First-principles data

Formula & Symmetry & experiment & Functional & Result \\
\hline
trigonal TlAs3O8 & P-3, No. 147 & - & r2SCAN shifted to the HSE06 gap & refractive index at long wavelengths 1.85; electronic permittivity 3.41; refractive index at 589 nm 1.88; birefringence at long wavelengths 0.038; birefringence at 589 nm 0.043; Abbe number 32 \\
triclinic CsPaH2Cl8 & P-1, No. 2 & - & r2SCAN+rVV10 shifted to the HSE06 gap & refractive index at long wavelengths 1.74; electronic permittivity 3.04; refractive index at 589 nm 1.78; birefringence at long wavelengths 0.052; birefringence at 589 nm 0.055; Abbe number 29 \\
triclinic C24H18Cl4Mn2N12 & P-1, No. 2 & - & r2SCAN+rVV10 shifted to the HSE06 gap & refractive index at long wavelengths 1.80; electronic permittivity 3.24; refractive index at 589 nm 1.87; birefringence at long wavelengths 0.223; birefringence at 589 nm 0.245; onset of direct absorption at 1 per μm 2.49 eV \\
orthorhombic CaMgOS & Pca21, No. 29 & - & r2SCAN shifted to the HSE06 gap & refractive index at long wavelengths 1.93; electronic permittivity 3.74; refractive index at 589 nm 1.99; birefringence at long wavelengths 0.017; birefringence at 589 nm 0.022; Abbe number 25 \\
cubic bismuth copper sulfide Bi5CuS8 & F-43m, No. 216 & - & r2SCAN shifted to the HSE06 gap + SOC & refractive index at long wavelengths 3.53; electronic permittivity 12.4; refractive index at 589 nm 3.98; onset of direct absorption at 1 per μm 1.60 eV; calculated onset above band gap 0.19 eV; onset of direct absorption at 10 per μm 1.66 eV \\
monoclinic magnesium zinc selenide MgZnSe2 & Cm, No. 8 & - & r2SCAN+rVV10 shifted to the HSE06 gap & refractive index at long wavelengths 2.27; electronic permittivity 5.15; refractive index at 589 nm 2.38; birefringence at long wavelengths 0.014; birefringence at 589 nm 0.020; Abbe number 14 \\
monoclinic Sm2SiO4Te & P21/c, No. 14 & - & r2SCAN shifted to the HSE06 gap & refractive index at long wavelengths 2.26; electronic permittivity 5.11; refractive index at 589 nm 2.39; birefringence at long wavelengths 0.170; birefringence at 589 nm 0.224; onset of direct absorption at 1 per μm 3.24 eV \\
C13H14Cl2N2Pb & P21/m & - & r2SCAN+rVV10 shifted to the HSE06 gap & refractive index at long wavelengths 1.83; electronic permittivity 3.33; refractive index at 589 nm 1.87; birefringence at long wavelengths 0.153; birefringence at 589 nm 0.167; Abbe number 25 \\
Ba2CrH7 & C2/c & - & r2SCAN shifted to the HSE06 gap & refractive index at long wavelengths 1.92; electronic permittivity 3.69; refractive index at 589 nm 1.98; birefringence at long wavelengths 0.023; birefringence at 589 nm 0.027; Abbe number 21 \\
cubic intermetallic BaCaZnSn & F-43m, No. 216 & - & r2SCAN shifted to the HSE06 gap & refractive index at long wavelengths 7.77; electronic permittivity 60.4; refractive index at 589 nm 2.56; onset of direct absorption at 1 per μm 0.46 eV; calculated onset above band gap 0.18 eV; onset of direct absorption at 10 per μm 0.49 eV \\
monoclinic bismuth scandium sulfide BiScS3 & P21/m, No. 11 & - & r2SCAN+rVV10 shifted to the HSE06 gap & refractive index at long wavelengths 2.83; electronic permittivity 8.02; refractive index at 589 nm 3.20; birefringence at long wavelengths 0.233; birefringence at 589 nm 0.379; onset of direct absorption at 1 per μm 2.28 eV \\
triclinic zinc tin fluoride ZnSnF4 & P-1, No. 2 & - & r2SCAN shifted to the HSE06 gap & refractive index at long wavelengths 1.77; electronic permittivity 3.13; refractive index at 589 nm 1.81; birefringence at long wavelengths 0.077; birefringence at 589 nm 0.097; Abbe number 26 \\
tetragonal copper zinc tin sulfide Cu2ZnSnS4 & P-42c, No. 112 & Cu2ZnSnS4 (I-4): refractive index = 2.715 (at 400 nm, 300 K, spectroscopic ellipsometry); Cu2ZnSnS4 (I-4): electronic permittivity = 7.2 (room-temperature ellipsometry) & r2SCAN shifted to the HSE06 gap & refractive index at long wavelengths 2.79; electronic permittivity 7.81; refractive index at 589 nm 3.15; birefringence at long wavelengths 0.025; birefringence at 589 nm 0.065; onset of direct absorption at 1 per μm 1.34 eV \\
triclinic C12H8CdN2O3S2 & P-1, No. 2 & - & r2SCAN+rVV10 shifted to the HSE06 gap & refractive index at long wavelengths 1.95; electronic permittivity 3.78; refractive index at 589 nm 2.03; birefringence at long wavelengths 0.457; birefringence at 589 nm 0.556; Abbe number 14 \\
cubic francium cerium silver chloride Fr2CeAgCl6 & Fm-3m, No. 225 & - & r2SCAN+U shifted to the HSE06 gap & refractive index at long wavelengths 1.67; electronic permittivity 2.78; refractive index at 589 nm 1.69; Abbe number 56; onset of direct absorption at 1 per μm 5.90 eV; calculated onset above band gap 1.19 eV \\
AgBO2 & C2/c & - & r2SCAN+rVV10 shifted to the HSE06 gap & refractive index at long wavelengths 1.86; electronic permittivity 3.48; refractive index at 589 nm 1.90; birefringence at long wavelengths 0.049; birefringence at 589 nm 0.055; Abbe number 29 \\
triclinic C16H11Cl2NOS & P-1, No. 2 & - & r2SCAN+rVV10 shifted to the HSE06 gap & refractive index at long wavelengths 1.85; electronic permittivity 3.43; refractive index at 589 nm 1.91; birefringence at long wavelengths 0.255; birefringence at 589 nm 0.286; Abbe number 20 \\
Ba2Zn(PO4)2 & C2/m & - & r2SCAN shifted to the HSE06 gap & refractive index at long wavelengths 1.63; electronic permittivity 2.65; refractive index at 589 nm 1.64; birefringence at long wavelengths 0.021; birefringence at 589 nm 0.022; Abbe number 67 \\
trigonal manganese platinum oxide Mn2PtO6 & P321, No. 150 & - & r2SCAN+U shifted to the HSE06 gap & refractive index at long wavelengths 3.12; electronic permittivity 9.75; refractive index at 589 nm 4.00; birefringence at long wavelengths 0.082; birefringence at 589 nm 0.203; onset of direct absorption at 1 per μm 1.75 eV \\
IrCdTlH6 & P312 & - & r2SCAN shifted to the HSE06 gap & refractive index at long wavelengths 2.33; electronic permittivity 5.41; refractive index at 589 nm 2.45; birefringence at long wavelengths 0.034; birefringence at 589 nm 0.043; onset of direct absorption at 1 per μm 3.64 eV \\
C2H10Ga2Ge4N2O12 & P-1 & - & r2SCAN+rVV10 shifted to the HSE06 gap & refractive index at long wavelengths 1.67; electronic permittivity 2.79; refractive index at 589 nm 1.69; birefringence at long wavelengths 0.019; birefringence at 589 nm 0.020; Abbe number 53 \\
orthorhombic rubidium indium phosphide Rb2InP & Amm2, No. 38 & - & r2SCAN+rVV10 shifted to the HSE06 gap & refractive index at long wavelengths 2.88; electronic permittivity 8.27; refractive index at 589 nm 2.63; birefringence at long wavelengths 0.592; birefringence at 589 nm 0.853; onset of direct absorption at 1 per μm 0.74 eV \\
monoclinic rubidium gallium fluoride Rb3GaF6 & P21/c, No. 14 & - & r2SCAN shifted to the HSE06 gap & refractive index at long wavelengths 1.43; electronic permittivity 2.04; refractive index at 589 nm 1.43; birefringence at long wavelengths 0.000; birefringence at 589 nm 0.000; Abbe number 100 \\
orthorhombic sodium neodymium gallium sulfide NaNdGa4S8 & Fddd, No. 70 & - & r2SCAN shifted to the HSE06 gap & refractive index at long wavelengths 2.30; electronic permittivity 5.29; refractive index at 589 nm 2.40; birefringence at long wavelengths 0.131; birefringence at 589 nm 0.151; Abbe number 18 \\
tetragonal CeCdAsN & P4/nmm, No. 129 & - & r2SCAN shifted to the HSE06 gap & refractive index at long wavelengths 4.14; electronic permittivity 17.1; refractive index at 589 nm 4.63; birefringence at long wavelengths 0.037; birefringence at 589 nm 0.934; onset of direct absorption at 1 per μm 0.88 eV \\
triclinic strontium cobalt rhodium oxide SrCoRhO6 & P1, No. 1 & - & r2SCAN+U shifted to the HSE06 gap & refractive index at long wavelengths 2.86; electronic permittivity 8.15; refractive index at 589 nm 3.38; birefringence at long wavelengths 0.575; birefringence at 589 nm 0.984; onset of direct absorption at 1 per μm 1.55 eV \\
C18H15ClN4O2 & P-1 & - & r2SCAN+rVV10 shifted to the HSE06 gap & refractive index at long wavelengths 2.08; electronic permittivity 4.32; refractive index at 589 nm 2.67; birefringence at long wavelengths 0.974; birefringence at 589 nm 2.120; onset of direct absorption at 1 per μm 2.20 eV \\
monoclinic CsK2BAs2 & C2/c, No. 15 & - & r2SCAN+rVV10 shifted to the HSE06 gap & refractive index at long wavelengths 2.24; electronic permittivity 5.00; refractive index at 589 nm 2.56; birefringence at long wavelengths 0.677; birefringence at 589 nm 1.132; onset of direct absorption at 1 per μm 2.58 eV \\
monoclinic potassium strontium thorium sulfide K2SrThS4 & P2/m, No. 10 & - & r2SCAN+rVV10 shifted to the HSE06 gap & refractive index at long wavelengths 2.09; electronic permittivity 4.37; refractive index at 589 nm 2.18; birefringence at long wavelengths 0.105; birefringence at 589 nm 0.127; Abbe number 16 \\
monoclinic FeP3O11 & C2/c, No. 15 & - & r2SCAN+U shifted to the HSE06 gap & refractive index at long wavelengths 1.63; electronic permittivity 2.66; refractive index at 589 nm 1.65; birefringence at long wavelengths 0.114; birefringence at 589 nm 0.120; Abbe number 36 \\
tetragonal Nd2Hf2O5S2 & I4/mmm, No. 139 & - & r2SCAN shifted to the HSE06 gap & refractive index at long wavelengths 2.19; electronic permittivity 4.79; refractive index at 589 nm 2.26; birefringence at long wavelengths 0.011; birefringence at 589 nm 0.018; Abbe number 24 \\
Cs3DyF6 & C2/m & - & r2SCAN shifted to the HSE06 gap & refractive index at long wavelengths 1.48; electronic permittivity 2.18; refractive index at 589 nm 1.48; birefringence at long wavelengths 0.001; birefringence at 589 nm 0.001; Abbe number 83 \\